DFT results

D019 MoRh3
functional: PET-OMat-S (machine-learned potential)
mean atomic volume: 14 Å³ per atom
measured: volume 14.02 Å³/atom (diffraction)

ZrPdAg [I4mm]
functional: SG4
density of states N(E) averaged over approximately E_F ± 0.4 eV: 0.481 states/eV per atom

monoclinic Rb2SnMg2Te4 [C2/m]
functional: r²SCAN
remark: doubtful
CBM effective mass: 0.42 mₑ

Mg4GaSn [P4/mmm]
functional: r²SCAN
formation enthalpy: -0.2 eV/atom

CoPt3 [Pm-3m]
functional: PET-OMat-S (machine-learned potential)
lowest zone-center optical phonon frequency (negative if imaginary): 106.1 cm^-1

trigonal HfTiSe2Te2 [P3m1], biaxially strained by +2% in the (0001) plane, cell otherwise fixed
functional: r2SCAN+rVV10
density of states N(E) averaged over approximately E_F ± 0.2 eV: 0.243 states/eV per atom
strain energy E_s: 7.524 meV per atom
average of the two in-plane principal stresses (tension taken as positive): 2.192 GPa

tetragonal V2SiO5 [I4_1/amd]
functional: r²SCAN
mean atomic volume: 11 Å³ per atom

IrPdCuGa [F-43m], at 5 GPa
functional: optPBE-vdW
remark: without LO-TO splitting
highest-frequency Γ mode without LO–TO splitting: 211 cm^-1

rhombohedral PbAl4Sb4S [R3m]
functional: r²SCAN
CBM effective mass: 0.51 mₑ

monoclinic ScIn2AlO6 [C2/m]
functional: MACE-MPA-0 (machine-learned potential)
bulk modulus: 162 GPa

trigonal CuAsS [P-3m1], -2.4% (10-10) biaxial strain
functional: GGA-PBEsol
lowest zone-center optical phonon frequency (negative if imaginary): 47.37 cm^-1

NaTl-type LiAl, +2.25% (110) biaxial strain
functional: LDA
calculated bandgap: 0.0 eV
measured: unstrained LiAl (NaTl type, Fd-3m): band gap 0 eV (metallic, no gap)

orthorhombic Ti3WO8 [Immm]
functional: GGA-PBEsol
remark: doubtful
G_VRH: 103.0 GPa
polycrystalline Young's modulus (Hill): 269.5 GPa
ν_VRH: 0.308
aggregate compressional wave velocity V_P: 7.897 km/s
polycrystalline transverse sound velocity: 4.161 km/s
Debye temperature from elastic wave velocities: 630.7 K

hexagonal Rh [P6_3/mmc], +2% (0001) biaxial strain
functional: GGA-PBEsol
calculated bandgap: 0.0 eV
measured: unstrained Rh (Fm-3m): band gap 0 eV (a metal, no gap)

monoclinic CsRb2Au3Br6 [C2/m]
functional: r²SCAN
remark: without LO-TO splitting
highest-frequency Γ mode without LO–TO splitting: 246 cm^-1

trigonal SiBiTe3 [P-31m]
functional: PET-OMAD-S+D3(BJ) (machine-learned potential)
second-order elastic constant C44: 20.80 GPa
ν_VRH: 0.300

In5P4Sb [Cm], +3% uniaxial strain along [100]
functional: HSE
mean atomic volume: 28 Å³ per atom

cubic Ag2Al [Fm-3m]
functional: r2SCAN-L
density of states N(E) averaged over approximately E_F ± 0.2 eV: 0.408 states/eV per atom
average Fermi velocity: 11.48 10⁵ m/s

tetragonal InAl2NP2 [I-4m2]
functional: r²SCAN
lowest zone-center optical phonon frequency (negative if imaginary): 86.59 cm^-1
direction-averaged lattice contribution to the thermal conductivity at 300 K: 17.47 W/(m K)
κ_L (⊥ c, 300 K): 21.75 W/(m K)
directionally averaged lattice thermal conductivity at 300 K without isotope scattering: 17.50 W/(m K)

cubic CaLiScIn [F-43m]
functional: SOGGA
density of states N(E) averaged over approximately E_F ± 0.2 eV: 0.726 states/eV per atom
average Fermi velocity: 3.075 10⁵ m/s
G_VRH: 28.70 GPa
polycrystalline Young's modulus (Hill): 70.57 GPa
second-order elastic constant C11: 65.63 GPa
second-order elastic constant C12: 32.39 GPa

orthorhombic ZrPtNiZn [Imm2]
functional: HSE
calculated bandgap: 0.0 eV

Ti3O [R-3c]
functional: LDA
density of states N(E) averaged over approximately E_F ± 0.2 eV: 0.562 states/eV per atom

triclinic RbCdIrI3BrCl2 [P1]
functional: GGA-PBEsol
direction-averaged optical dielectric constant: 4.180
mean long-wavelength refractive index: 2.044

rhombohedral HIrSSe [R3m]
functional: HSE
formation enthalpy: -0.4 eV/atom